Task: estimate the PET-OMAD-S (machine-learned potential) result for KInSe2 (I4/mcm).
Answer: Hill shear modulus 12.48 GPa, Hill Young's modulus E_H 31.42 GPa, stiffness matrix element C11 37.19 GPa, stiffness matrix element C12 10.35 GPa, stiffness matrix element C13 8.95 GPa and stiffness matrix element C33 71.69 GPa

Task: estimate the PBEsol result for ruarsite (RuAsS).
Answer: Hill shear modulus 112.1 GPa, Hill Young's modulus E_H 276.6 GPa, Poisson's ratio (Voigt–Reuss–Hill average) 0.234, longitudinal wave speed c_L in a polycrystal 6.681 km s⁻¹ and v_t (polycrystal) 3.936 km s⁻¹

Q: What does PBEsol give for rock-salt rubidium fluoride?
A: The Hill shear modulus is 14.64 GPa, the Hill Young's modulus E_H is 37.69 GPa, the stiffness matrix element C11 is 61.28 GPa, the stiffness matrix element C12 is 13.61 GPa, the stiffness matrix element C44 is 10.45 GPa and the highest zone-center phonon frequency of the computed cell is 170.7 cm^-1.
Measurements on it find a shear modulus of 12.84 GPa (NaCl structure, polycrystal, 298 K, Voigt-Reuss-Hill average of single-crystal constants, from single-crystal elastic constants), a Young's modulus of 33.35 GPa (NaCl structure, polycrystal, 298 K, Voigt-Reuss-Hill average of single-crystal constants, from single-crystal elastic constants), a C11 of 57 GPa (rock salt, single crystal), a C12 of 12.5 GPa (rock salt, single crystal) and a C44 of 9.3 GPa (NaCl type, single crystal, 298 K).

Q: What does PBEsol give for In2AlP3 (I-4m2)?
A: The Hill shear modulus is 35.90 GPa, the Hill Young's modulus E_H is 92.53 GPa, the stiffness matrix element C11 is 129.6 GPa, the stiffness matrix element C12 is 33.77 GPa and the stiffness matrix element C13 is 57.18 GPa.

Task: estimate the PET-OMAD-S (machine-learned potential) result for ordered Sc0.5In0.5N (R3m).
Answer: Hill shear modulus 45.74 GPa, Hill Young's modulus E_H 123.4 GPa, stiffness matrix element C11 215.7 GPa, stiffness matrix element C12 105.8 GPa, stiffness matrix element C13 89.77 GPa and stiffness matrix element C33 226.9 GPa

Task: estimate the PET-OMAD-S (machine-learned potential) result for ordered Rb0.75Li0.25I (Pm-3m).
Answer: Hill shear modulus 5.75 GPa, Hill Young's modulus E_H 14.87 GPa, highest zone-center phonon frequency of the computed cell 94.23 cm^-1, Poisson's ratio (Voigt–Reuss–Hill average) 0.294, longitudinal wave speed c_L in a polycrystal 2.337 km s⁻¹ and v_t (polycrystal) 1.263 km s⁻¹

Q: What does PBEsol give for ordered CsI0.25Cl0.75 (Im-3m)?
A: The Hill shear modulus is 9.56 GPa, the Hill Young's modulus E_H is 23.93 GPa, the highest zone-center phonon frequency of the computed cell is 101.4 cm^-1, the ΔE_mix vs. Pm-3m CsCl and Pm-3m CsI is 38.89 meV per atom, the Poisson's ratio (Voigt–Reuss–Hill average) is 0.252 and the longitudinal wave speed c_L in a polycrystal is 2.600 km s⁻¹.

Q: What does PBEsol give for cristobalite-type BPO4 (I-4)?
A: The Hill shear modulus is 59.67 GPa, the Hill Young's modulus E_H is 132.5 GPa, the stiffness matrix element C11 is 144.5 GPa, the stiffness matrix element C12 is -37.96 GPa and the stiffness matrix element C13 is 43.68 GPa.

Task: estimate the PET-OMAD-S (machine-learned potential) result for ScCo2Si2 (I4/mmm).
Answer: Hill shear modulus 94.50 GPa, Hill Young's modulus E_H 237.4 GPa, stiffness matrix element C11 261.7 GPa, stiffness matrix element C12 111.9 GPa, stiffness matrix element C13 107.2 GPa and stiffness matrix element C33 284.4 GPa

Task: estimate the PBEsol result for half-Heusler NbRuSb (F-43m).
Answer: Hill shear modulus 71.03 GPa, Hill Young's modulus E_H 189.0 GPa, stiffness matrix element C11 282.4 GPa, stiffness matrix element C12 138.0 GPa and stiffness matrix element C44 70.27 GPa

Task: estimate the MACE-MPA-0 (machine-learned potential) result for Hf2CB (R-3m).
Answer: Hill shear modulus 123.2 GPa, Hill Young's modulus E_H 308.5 GPa, stiffness matrix element C11 354.9 GPa, stiffness matrix element C12 114.1 GPa, stiffness matrix element C13 145.6 GPa and stiffness matrix element C33 348.8 GPa

Task: estimate the PBE result for rock-salt sodium fluoride.
Answer: Hill shear modulus 29.50 GPa, Hill Young's modulus E_H 72.64 GPa, stiffness matrix element C11 91.52 GPa, stiffness matrix element C12 21.85 GPa, stiffness matrix element C44 26.39 GPa and highest zone-center phonon frequency of the computed cell 274.6 cm^-1
Experimentally, NaF (Fm-3m) has a shear modulus of 31.4 GPa (298 K, ultrasonic pulse superposition), a Young's modulus of 76 GPa, a C11 of 97 GPa (cubic, single crystal, 298 K), a C12 of 23.8 GPa (cubic, single crystal) and a C44 of 28 GPa (villiaumite, single crystal, 298 K).

Q: What does PET-OMAD-S (machine-learned potential) give for indium pyrosilicate (C2/m)?
A: The Hill shear modulus is 61.30 GPa, the Hill Young's modulus E_H is 162.8 GPa, the highest zone-center phonon frequency of the computed cell is 1126 cm^-1, the Poisson's ratio (Voigt–Reuss–Hill average) is 0.328, the longitudinal wave speed c_L in a polycrystal is 6.934 km s⁻¹ and the v_t (polycrystal) is 3.507 km s⁻¹.

Q: What does PET-OMAD-S (machine-learned potential) give for Zn3CdS4 (P-43m)?
A: The Hill shear modulus is 28.56 GPa, the Hill Young's modulus E_H is 75.59 GPa, the highest zone-center phonon frequency of the computed cell is 318.2 cm^-1, the ΔE_mix vs. F-43m ZnS and F-43m CdS is 14.13 meV per atom, the Poisson's ratio (Voigt–Reuss–Hill average) is 0.323 and the longitudinal wave speed c_L in a polycrystal is 4.975 km s⁻¹.

Task: estimate the PBEsol result for rock-salt rubidium bromide.
Answer: Hill shear modulus 6.94 GPa, Hill Young's modulus E_H 17.86 GPa, stiffness matrix element C11 33.44 GPa, stiffness matrix element C12 4.13 GPa and stiffness matrix element C44 3.99 GPa
In experiments on it, the shear modulus is 6.46 GPa (NaCl structure, polycrystal, 298 K, Voigt-Reuss-Hill average of single-crystal constants, from single-crystal elastic constants), the Young's modulus is 16.71 GPa (NaCl structure, polycrystal, 298 K, Voigt-Reuss-Hill average of single-crystal constants, from single-crystal elastic constants), the C11 is 31.7 GPa (rock-salt, single crystal, 300 K), the C12 is 4.672 GPa (300 K) and the C44 is 3.9 GPa (rock-salt, single crystal, 300 K).

Task: estimate the PET-OMAD-S (machine-learned potential) result for BV2 (P-3m1).
Answer: Hill shear modulus 55.39 GPa, Hill Young's modulus E_H 151.5 GPa, stiffness matrix element C11 336.8 GPa, stiffness matrix element C12 113.6 GPa, stiffness matrix element C13 114.5 GPa and stiffness matrix element C33 360.5 GPa

Q: What does PET-OMat-S (machine-learned potential) give for Hf2ZrCN2 (P3m1)?
A: The Hill shear modulus is 151.5 GPa, the Hill Young's modulus E_H is 372.8 GPa, the stiffness matrix element C11 is 431.3 GPa, the stiffness matrix element C12 is 126.7 GPa, the stiffness matrix element C13 is 139.9 GPa and the stiffness matrix element C33 is 398.9 GPa.

Q: What does PET-OMAD-S (machine-learned potential) give for A15 V3Si (Pm-3n)?
A: The Hill shear modulus is 86.05 GPa, the Hill Young's modulus E_H is 224.1 GPa, the stiffness matrix element C11 is 315.2 GPa, the stiffness matrix element C12 is 125.1 GPa, the stiffness matrix element C44 is 80.53 GPa and the Poisson's ratio (Voigt–Reuss–Hill average) is 0.302.
In experiments on V3Si (Pm-3n), the Young's modulus is 213 GPa (ultrasonic), the C11 is 233.6 GPa (single crystal, 77 K, ultrasonic), the C12 is 151 GPa (single crystal, 77 K, ultrasonic), the C44 is 80.9 GPa (300 K) and the Poisson's ratio is 0.298.

Q: What does PBEsol give for Al4SbP3 (P-43m)?
A: The Hill shear modulus is 40.06 GPa, the Hill Young's modulus E_H is 102.2 GPa, the highest zone-center phonon frequency of the computed cell is 403.6 cm^-1, the ΔE_mix vs. F-43m AlSb and F-43m AlP is 59.38 meV per atom, the Poisson's ratio (Voigt–Reuss–Hill average) is 0.276 and the Vickers hardness H_V from an empirical formula is 6.049 GPa.

Task: estimate the PBEsol result for YPb3S4 (Pm-3m).
Answer: Hill shear modulus 21.60 GPa, Hill Young's modulus E_H 58.39 GPa, highest zone-center phonon frequency of the computed cell 170.9 cm^-1, ΔE_mix vs. Fm-3m YS and Fm-3m PbS 106.0 meV per atom, Poisson's ratio (Voigt–Reuss–Hill average) 0.351 and longitudinal wave speed c_L in a polycrystal 3.648 km s⁻¹

Task: estimate the PET-OMAD-S (machine-learned potential) result for rock-salt potassium bromide (external pressure of 1.5 GPa).
Answer: Hill shear modulus 9.01 GPa, Hill Young's modulus E_H 23.81 GPa, stiffness matrix element C11 53.43 GPa, stiffness matrix element C12 6.54 GPa, stiffness matrix element C44 4.14 GPa and Poisson's ratio (Voigt–Reuss–Hill average) 0.321
Measurements on KBr (Fm-3m) at ambient pressure find a Young's modulus of 27 GPa, a C12 of 5.8 GPa (adiabatic) and a Poisson's ratio of 0.283 (298.15 K). Measurements on KBr (NaCl type, Fm-3m) at ambient pressure find a C44 of 5 GPa (single crystal). Measurements on KBr (rock salt, Fm-3m) at ambient pressure find a shear modulus of 7.83 GPa (298 K, Hill average of single-crystal constants, ultrasonic pulse). Measurements on KBr (rock-salt, Fm-3m) at ambient pressure find a C11 of 34.6 GPa (single crystal, 293 K).

Task: estimate the PET-OMAD-S (machine-learned potential) result for Be (P63/mmc).
Answer: Hill shear modulus 133.7 GPa, Hill Young's modulus E_H 292.1 GPa, stiffness matrix element C11 280.2 GPa, stiffness matrix element C12 39.33 GPa, stiffness matrix element C13 32.12 GPa and stiffness matrix element C33 308.4 GPa
Measurements on it find a shear modulus of 147 GPa (isotropic), a Young's modulus of 293 GPa (polycrystal, 298 K), a C11 of 292.3 GPa (hcp, single crystal, 298 K), a C12 of 26.7 GPa (hcp, single crystal, 298 K), a C13 of 14 GPa (single crystal, 298 K, adiabatic) and a C33 of 336.4 GPa (hcp, single crystal, 298 K).

Task: estimate the MACE-MPA-0 (machine-learned potential) result for ZnLa (Pm-3m).
Answer: Hill shear modulus 21.91 GPa, Hill Young's modulus E_H 56.32 GPa, stiffness matrix element C11 61.24 GPa, stiffness matrix element C12 35.02 GPa, stiffness matrix element C44 30.90 GPa and Poisson's ratio (Voigt–Reuss–Hill average) 0.285

Task: estimate the PET-OMAD-S (machine-learned potential) result for half-Heusler LuNiSb (F-43m).
Answer: Hill shear modulus 54.21 GPa, Hill Young's modulus E_H 139.2 GPa, stiffness matrix element C11 205.3 GPa, stiffness matrix element C12 57.95 GPa, stiffness matrix element C44 44.07 GPa and Poisson's ratio (Voigt–Reuss–Hill average) 0.283

Task: estimate the PET-OMAD-S (machine-learned potential) result for Ba2SrAl3Si3H3 (R3).
Answer: Hill shear modulus 37.51 GPa, Hill Young's modulus E_H 90.19 GPa, highest zone-center phonon frequency of the computed cell 1195 cm^-1, ΔE_mix vs. P3m1 SrAlSiH and P3m1 BaAlSiH 2.194 meV per atom, Poisson's ratio (Voigt–Reuss–Hill average) 0.202 and longitudinal wave speed c_L in a polycrystal 5.196 km s⁻¹

Task: estimate the PET-OMAD-S (machine-learned potential) result for rock-salt rubidium chloride (Fm-3m) (external pressure of 2 GPa).
Answer: Hill shear modulus 9.37 GPa, Hill Young's modulus E_H 25.10 GPa, stiffness matrix element C11 62.81 GPa, stiffness matrix element C12 7.74 GPa, stiffness matrix element C44 3.62 GPa and Poisson's ratio (Voigt–Reuss–Hill average) 0.340
In experiments on RbCl (Fm-3m) at ambient pressure, the C44 is 4.7 GPa (single crystal, 300 K). In experiments on RbCl (cubic, Fm-3m) at ambient pressure, the Young's modulus is 21 GPa (polycrystal, 293 K), the C11 is 36.1 GPa (298 K) and the C12 is 6.2 GPa (298 K). In experiments on RbCl (rock salt, Fm-3m) at ambient pressure, the shear modulus is 7.75 GPa (298 K, Hill average of single-crystal elastic constants, ultrasonic pulse) and the Poisson's ratio is 0.299 (298 K, Hill average from single-crystal stiffnesses, ultrasonic pulse).

Task: estimate the PET-OMat-S (machine-learned potential) result for Ta3VC2 (P3m1).
Answer: Hill shear modulus 104.7 GPa, Hill Young's modulus E_H 272.7 GPa, stiffness matrix element C11 419.6 GPa, stiffness matrix element C12 126.0 GPa, stiffness matrix element C13 137.3 GPa and stiffness matrix element C33 425.6 GPa

Task: estimate the PBEsol result for rock-salt barium monoselenide (Fm-3m) (+1% biaxial strain parallel to (001)).
Answer: Hill shear modulus 22.13 GPa, Hill Young's modulus E_H 55.45 GPa, strain energy E_s 1.968 meV per atom, average of the two in-plane principal stresses (tension taken as positive) 0.965 GPa and Poisson's ratio (Voigt–Reuss–Hill average) 0.253

Q: What does PBEsol give for wurtzite cadmium monosulfide?
A: The Hill shear modulus is 17.19 GPa, the Hill Young's modulus E_H is 47.16 GPa, the stiffness matrix element C11 is 85.50 GPa, the stiffness matrix element C12 is 52.36 GPa and the stiffness matrix element C13 is 45.07 GPa.
Experiment gives it a shear modulus of 15 GPa (hexagonal, polycrystal, 293 K), a Young's modulus of 45 GPa, a C11 of 90.7 GPa, a C12 of 52.1 GPa (hexagonal (6mm), single crystal) and a C13 of 48 GPa (greenockite, single crystal).

Q: What does PBEsol give for zinc-blende cadmium(II) selenide (F-43m) (+1.6% biaxial strain parallel to (001))?
A: The Hill shear modulus is 15.49 GPa, the Hill Young's modulus E_H is 42.12 GPa, the strain energy E_s is 1.818 meV per atom, the average of the two in-plane principal stresses (tension taken as positive) is 0.686 GPa and the Poisson's ratio (Voigt–Reuss–Hill average) is 0.360.
In experiments on CdSe (F-43m), the Young's modulus is 53 GPa (film, on GaSb (211)B substrate, nanoindentation). In experiments on unstrained CdSe (P63mc), the shear modulus is 15.3 GPa and the Poisson's ratio is 0.37.

Q: What does PBEsol give for GaInN2 (P3m1)?
A: The Hill shear modulus is 71.31 GPa, the Hill Young's modulus E_H is 185.6 GPa, the stiffness matrix element C11 is 251.2 GPa, the stiffness matrix element C12 is 108.3 GPa and the stiffness matrix element C13 is 93.98 GPa.

Q: What does PBE give for fcc elemental lead?
A: The Hill shear modulus is 10.29 GPa, the Hill Young's modulus E_H is 28.42 GPa, the stiffness matrix element C11 is 46.83 GPa, the stiffness matrix element C12 is 35.98 GPa, the stiffness matrix element C44 is 15.78 GPa and the Poisson's ratio (Voigt–Reuss–Hill average) is 0.380.
Experiment gives it a shear modulus of 11.26 GPa (single crystal, 0 K, Hill average of ultrasonic pulse-echo single-crystal constants), a Young's modulus of 16 GPa, a C11 of 48 GPa (fcc, single crystal), a C12 of 41 GPa (fcc, single crystal), a C44 of 14.4 GPa (single crystal, 293 K, adiabatic, vibrating rod resonance) and a Poisson's ratio of 0.43 (isotropic).